{"compound": "Be1 Se2 Zn1", "space_group": "I-42d, #122", "system": "under +4.5% shear between [110] and [001]", "method": "r2SCAN+D3(BJ)", "theoretical direct gap Eg,dir [eV]": 2.978}
{"compound": "Be1 S2 Se3 Zn4", "space_group": "R3m, #160", "method": "SG4", "average volume per atom [A^3/atom]": 20.0}
{"compound": "Cu2 Mg1 S4 Si1", "space_group": "Pmn2₁, #31", "system": "(010) biaxial strain, ε = -1.2%", "method": "LDA", "average volume per atom [A^3/atom]": 17.7, "measured": "unstrained Cu2 Mg1 S4 Si1 (Pmn21): volume = 18.83 Å³/atom (293 K, diffraction)"}
{"compound": "ordered Hf₀.₅Ti₀.₅Se₂", "space_group": "C2/m, #12", "method": "rVV10", "density of states N(E) averaged over approximately EF ± 0.2 eV [states/eV per atom]": 0.210, "isotropic shear modulus μ (Hill approximation) [GPa]": 22.48, "E_VRH [GPa]": 55.93, "Hill-averaged Poisson ratio": 0.244}
{"compound": "F3 W1", "space_group": "C2/m, #12", "system": "(001) biaxial strain, ε = +0.8%", "method": "r2SCAN+rVV10", "average volume per atom [A^3/atom]": 11.7}
{"compound": "Ba2Pt2Zn", "space_group": "Immm", "method": "r²SCAN", "intrinsic resistivity at 300 K [μΩ cm]": 43.2}
{"compound": "ordered Mg₀.₂₅Zn₀.₇₅S₀.₅Se₀.₅", "space_group": "Pm, #6", "method": "HSE06", "⟨d⟩ from the Mg site to its 4 NNs [Å]": 2.486}
{"compound": "Ba2 O6 Sr1 Zn3", "space_group": "C2, #5", "method": "r²SCAN", "ε(0)": 13.3}
{"compound": "C2 Cu1 Na1", "space_group": "P4/mmm, #123", "method": "SG4", "remark": "doubtful", "ε(0)": 7.0}
{"compound": "Cr1 Mo1 Ru1 Zr1", "space_group": "P4mm, #99", "method": "r²SCAN", "average volume per atom [A^3/atom]": 15.5}
{"compound": "Ge1 Mg1 S3", "space_group": "R-3, #148", "method": "HISS", "theoretical band gap Eg [eV]": 2.21}
{"compound": "ordered Cu₂Si₀.₅Ge₀.₅Te₃", "space_group": "Cm, #8", "method": "HSE06", "average volume per atom [A^3/atom]": 26.7}